MgBa₂F₆ (I4/mmm) by r2SCAN (remark: without LO-TO splitting) → highest zone-center phonon 553 cm⁻¹
nickel monoaluminide (C2/m) by MS-PBEl (remark: doubtful: it includes the strain energy of another functional's geometry) → formation energy -0.60 eV per atom; vs experiment: NiAl (B2, Pm-3m): formation enthalpy -120 kJ/mol
AlGaAsSb (P3m1), at 4 GPa by r2SCAN (remark: doubtful: the pseudopotential, basis or grid may have caused an error) → lowest optical phonon at the zone centre (negative if imaginary) 54.73 cm⁻¹
Ag₃ZnPt₄La₂ (C222) by r2SCAN → lattice constant a 5.654 Å, lattice constant b 12.84 Å, lattice constant c 5.640 Å, density 11.74 g/cm³, mean distance to the nearest neighbour 2.759 Å, shortest distance from Zn to its first shell of neighbours 2.643 Å
Al₂InN₃ (P3m1), [0001] axis strained by +3%, remaining dimensions unchanged by HSE06 → computed smallest direct gap 2.006 eV
YTi2N3 (I4/mmm) by r2SCAN → volume 11.3 Å³ per atom
NbB₄ (P6₃/mmc) by HISS+SOC → computed band gap 0.00 eV
VB2 (R-3m), +1.6% uniaxial strain along [0001], other dimensions held by HSE06 → density of states within about 0.2 eV of the Fermi level 0.142 states/eV per atom, energy relative to the unstrained cell 4.079 meV/atom, uniaxial stress, positive in tension 9.883 GPa
MgSbO2F (P21/m), +2% uniaxial strain along [001] by vdW-DF → energy relative to the unstrained cell 0.977 meV/atom, uniaxial stress, positive in tension 0.991 GPa
NbTa₂K₃O₉ (P-3m1) by MVS (remark: doubtful) → hole mass (harmonic mean over directions) 1.456 m_e
Y₂MgGeO₆ (R-3) by BLYP (remark: doubtful) → hole mass (harmonic mean over directions) 1.950 m_e
Rb2LaBiTeS3 (Pm) by CAM-B3LYP → highest zone-centre vibration of the computed cell 255.7 cm⁻¹, energy of mixing from Rb2LaBiTe4 and Rb2LaBiS4 in the P2/m structure 7.766 meV/atom
AlB₂N₃ (Cmc2₁), at 8 GPa by r2SCAN+D3(BJ) → volume 7.0 Å³ per atom
RuNi2Cu (P-6m2), -0.75% uniaxial strain along [1-100] by OFR2 → density of states within about 0.2 eV of the Fermi level 1.076 states/eV per atom, mean Fermi velocity 3.205 10⁵ m/s
Al₄Ga₃InLa₂ (Amm2), +0.8% strain applied along the [001] axis by HSE06 → volume 21.4 Å³ per atom
PtSnS₄ (Imma) by PBEsol → volume 21.9 Å³ per atom
Ga₂Zn₂MgO₆ (R3m) by PBEsol (remark: without LO-TO splitting) → highest zone-center phonon 654 cm⁻¹
V₂ZrTiN₄ (P3m1) by PBEsol → bulk modulus 238 GPa
AgKSe (P4/nmm) by r2SCANh → computed band gap 1.47 eV
CaN6 (Fddd) by optB88-vdW → computed band gap 3.54 eV
silicon carbide (C2/m), -3.6% strain applied along the [100] axis by PET-OMat-S (machine-learned potential) → volume 10.7 Å³ per atom; vs experiment: unstrained SiC (R3m): volume 10.36 Å³/atom (diffraction)
GaCd₂AgSe₄ (I-42m) by optB88-vdW (remark: doubtful: the gap is so narrow that the bands may be inverted) → electron effective mass 0.04 electron masses
In₆Ti (Fm-3m) by WC → volume 23.5 Å³ per atom
InAuS₂ (P-4m2) by LDA → volume 22.9 Å³ per atom
Sr₂SeH₂ (I4/mmm) by LDA → formation energy -1.37 eV per atom
Ta2GaC MAX phase (P63/mmc), +2.4% biaxial strain in the (0001) plane, other dimensions held by r2SCAN → mean distance to the nearest neighbour 2.362 Å, shortest distance from Ta to its first shell of neighbours 2.200 Å, longest distance from Ta to its first shell of neighbours 2.200 Å
TiTa₂Mg (P4/mmm) by HISS+SOC → volume 18.5 Å³ per atom
WZnAl2 (I-4m2) by LAK → computed band gap 0.00 eV
ZnCuAgSiSe₄ (I-4) by r2SCAN+D3(BJ)-ATM → formation energy -0.44 eV per atom
Mo₅WC₆ (P-6m2) by PBEsol → lowest optical phonon at the zone centre (negative if imaginary) 97.43 cm⁻¹, resistivity from phonons at 300 K (in the basal plane) 7.584 μΩ cm, resistivity from phonons at 300 K (along c) 10.73 μΩ cm, electron-phonon coupling constant λ 0.168, electrons' mean free path at 300 K 22.95 nm
HgZnCd₂Te₄ (Pm) by mBJ → electron effective mass 0.12 electron masses
GaBNSb (Pmc2₁) by PBEsol → volume 16.1 Å³ per atom